According to PBEsol, CuYSe2 in P3m1 (remark: without LO-TO splitting) has a highest optical phonon frequency at Γ of 251 cm⁻¹.

At the MACE-MPA-0 (machine-learned potential) level, monoclinic Pb4S2SeTe in Cm (remark: doubtful: it relaxed to a cell whose proportions differ from the given one's by over 8%) shows a wavenumber of the lowest-lying optical phonon at the Brillouin zone centre (negative if imaginary) of 20.89 cm⁻¹.

At the PBEsol level, Hg2SnGeAsP3 in P1 shows a cell volume per atom of 24.3 Å^3/atom.

According to PBEsol+SOC, BaRhCoSb2 in I-4m2 has a total magnetic moment per atom of 0.30 Bohr magnetons per atom.

At the PET-MAD-S 1.6 (machine-learned potential) level, Sr2Hg4AlInSi2 in C2 shows a cell volume per atom of 24.0 Å^3/atom.

According to MN12-SX, cubic Pd3Ag in Pm-3m (-2.25% biaxial strain in the (001) plane) has a computed E_gap of 0.00 eV.

At the revTPSS level, tetragonal Ir2GaAl in P4/mmm shows a formation energy of -0.71 eV per atom.

As measured, unstrained MgTe (P63mc) has a volume of 33.00 Å³/atom (diffraction). According to LDA, NiAs-type MgTe in P63/mmc (-1.5% biaxial strain in the (11-20) plane) has a cell volume per atom of 25.2 Å^3/atom.

At the PBEsol level, trigonal B3P2Bi in P3m1 shows a cell volume per atom of 14.2 Å^3/atom.

At the PBEsol level, orthorhombic Cs3Au2Cl in Immm shows a mh* (harmonic average over directions) of 0.768 m0, an arithmetic mean of the Voigt and Reuss shear moduli of 5.14 GPa, a Young's modulus E in the Hill approximation of 13.41 GPa, a VRH Poisson's ratio of 0.304 and a longitudinal acoustic velocity (polycrystalline average) of 1.867 km/s.

At the HSE06 level, orthorhombic B2PAs in Pmc21 (-1.2% biaxial strain in the (001) plane) (remark: without LO-TO splitting) shows a highest optical phonon frequency at Γ of 815 cm⁻¹.

At the PET-OMAD-S (machine-learned potential) level, C54 TiGe2 in Fddd (-1.5% uniaxial strain along [001]) (remark: without LO-TO splitting) shows a highest optical phonon frequency at Γ of 330 cm⁻¹.

Experiment gives SrO (Fm-3m) a volume of 17.18 Å³/atom (diffraction). According to AFQMC, CsCl-type SrO has a cell volume per atom of 14.8 Å^3/atom.

According to r2SCAN, Sr2AlTaO6 in R-3 has a formation energy of -3.37 eV per atom.

According to r2SCAN, rhombohedral MgHgO2 in R-3m (at 4 GPa) has a cell volume per atom of 12.9 Å^3/atom.

At the r2SCAN level, cubic V6RhGa in Pm-3 shows a density of states within about 0.2 eV of the Fermi energy of 0.974 states/eV per atom.